First-principles data

We ran r2SCAN meta-GGA on HfTa5Ti2 (space group I4/mmm) and found that its density of states within about 0.2 eV of the Fermi level is 1.673 states/eV per atom.

We ran rSCAN on CuGaIrPd (space group F-43m) (under biaxial strain of +1% in the (001) plane) and found that its density of states within about 0.2 eV of the Fermi level is 0.329 states/eV per atom, its mean Fermi velocity is 5.993 10⁵ m/s, its energy relative to the unstrained cell is 1.628 meV/atom and its mean in-plane stress, positive in tension is 2.004 GPa.

When CsKO2Cl (space group Cm) is calculated with r2SCAN meta-GGA, the density of states within about 0.2 eV of the Fermi level is 1.775 states/eV per atom.

We ran GGA-PBEsol on Ag5Sr (space group F-43m) and found that its density of states within about 0.2 eV of the Fermi level is 0.486 states/eV per atom.

When BaAl (space group Pm-3m) (on the lattice of BaMg) is calculated with DFT-LDA, the density of states within about 0.2 eV of the Fermi level is 0.946 states/eV per atom and the mean Fermi velocity is 4.323 10⁵ m/s.

When AgV2 (space group Fmmm) is calculated with GGA-PBEsol, the density of states within about 0.2 eV of the Fermi level is 0.901 states/eV per atom, the mean Fermi velocity is 2.800 10⁵ m/s, the shear modulus (Hill average) is 47.27 GPa, the Young's modulus (Hill average) is 129.3 GPa, the Drude plasma energy (mean over directions) is 4.438 eV and the resistivity times mean free path, ρλ (mean over directions) is 10.16 10⁻¹⁶ Ω m².

When Cu4PdSn (space group F-43m) is calculated with AM05+SOC, the density of states within about 0.2 eV of the Fermi level is 0.489 states/eV per atom.

When CuIr2Ta (space group I4/mmm) (under biaxial strain of +1.6% in the (001) plane) is calculated with r2SCAN meta-GGA, the density of states within about 0.2 eV of the Fermi level is 0.423 states/eV per atom, the mean Fermi velocity is 6.012 10⁵ m/s, the energy relative to the unstrained cell is 4.558 meV/atom and the mean in-plane stress, positive in tension is 3.166 GPa.

When S5TeZr3 (space group P3m1) (+1.5% axial strain in the [11-20] direction) is calculated with r2SCAN+SOC, the density of states within about 0.2 eV of the Fermi level is 0.191 states/eV per atom.

We ran WC on CaNiP2Pd (space group I-4m2) and found that its density of states within about 0.2 eV of the Fermi level is 0.429 states/eV per atom.

We ran BEEF-vdW on AlLa (space group P63/mmc) (at the lattice parameters of SrAl) and found that its density of states within about 0.2 eV of the Fermi level is 1.655 states/eV per atom.

When OY4 (space group Pm-3m) (at the lattice parameters of La4O) is calculated with r2SCAN meta-GGA (remark: doubtful), the density of states within about 0.2 eV of the Fermi level is 1.616 states/eV per atom.

We ran GGA-PBEsol on Ag3Au2Zn (space group P4/mmm) (at the lattice parameters of Mg3Au2Zn) and found that its density of states within about 0.2 eV of the Fermi level is 0.268 states/eV per atom, its Drude plasma energy (mean over directions) is 7.854 eV, its Drude plasma energy (in the basal plane) is 7.919 eV, its Drude plasma energy (along c) is 7.722 eV, its resistivity times mean free path, ρλ (mean over directions) is 9.663 10⁻¹⁶ Ω m² and its resistivity times mean free path, ρλ (in the basal plane) is 9.433 10⁻¹⁶ Ω m².

In the lab, unstrained Pt3V (phase not stated) shows an ordered moment of 1 μB (for V, 1.7 K, atomically ordered). When Cu3Au-type Pt3V (+1.5% axial strain in the [001] direction) is calculated with r2SCAN meta-GGA, the density of states within about 0.2 eV of the Fermi level is 0.937 states/eV per atom, the spin polarisation near the Fermi level is 60.78 %, the largest spin moment on one atom is 1.739 μB, the energy relative to the unstrained cell is 2.433 meV/atom and the uniaxial stress, positive in tension is 3.532 GPa.

When AuPt2 (space group P-3m1) (at the lattice parameters of IrPt2) is calculated with HSE06 hybrid DFT, the density of states within about 0.2 eV of the Fermi level is 0.793 states/eV per atom and the mean Fermi velocity is 7.101 10⁵ m/s.

We ran optB88-vdW on Al3Zr2 (space group P4/m) and found that its density of states within about 0.2 eV of the Fermi level is 0.524 states/eV per atom.

When C6Sr (space group R-3m) is calculated with vdW-DF3-opt1, the density of states within about 0.2 eV of the Fermi level is 0.231 states/eV per atom.

We ran r2SCAN+rVV10 on Ir3Re (space group P63/mmc) (remark: doubtful) and found that its density of states within about 0.2 eV of the Fermi level is 0.768 states/eV per atom.

We ran WC on B4ScW2 (space group Immm) and found that its density of states within about 0.2 eV of the Fermi level is 0.203 states/eV per atom.

When AlMoTi2 (space group P42/mmc) is calculated with HSE06 hybrid DFT, the density of states within about 0.2 eV of the Fermi level is 1.034 states/eV per atom.

Measurements on unstrained CMn3Zn (Pm-3m) find an ordered moment of 1.3 μB (powder, for Mn, 295 K, neutron diffraction). When CMn3Zn (space group Pm-3m) (under biaxial strain of +2.4% in the (110) plane) is calculated with r2SCAN meta-GGA, the density of states within about 0.2 eV of the Fermi level is 0.388 states/eV per atom, the spin polarisation near the Fermi level is -10.29 %, the largest spin moment on one atom is 3.335 μB and the mean in-plane stress, positive in tension is 5.925 GPa.

We ran GGA-PBEsol on SrCo2Sn2 (space group I4/mmm) and found that its density of states within about 0.2 eV of the Fermi level is 0.749 states/eV per atom.

When Au2GeTe3 (space group Imm2) is calculated with HSE06 hybrid DFT, the density of states within about 0.2 eV of the Fermi level is 0.142 states/eV per atom.

When CSi7 (space group Amm2) is calculated with GGA-PBEsol, the density of states within about 0.2 eV of the Fermi level is 0.110 states/eV per atom, the shear modulus (Hill average) is 62.13 GPa, the Young's modulus (Hill average) is 155.0 GPa, the Poisson's ratio (Hill average) is 0.247, the Vickers hardness (empirical estimate) is 9.381 GPa and the longitudinal speed of sound in a polycrystal is 8.598 km/s.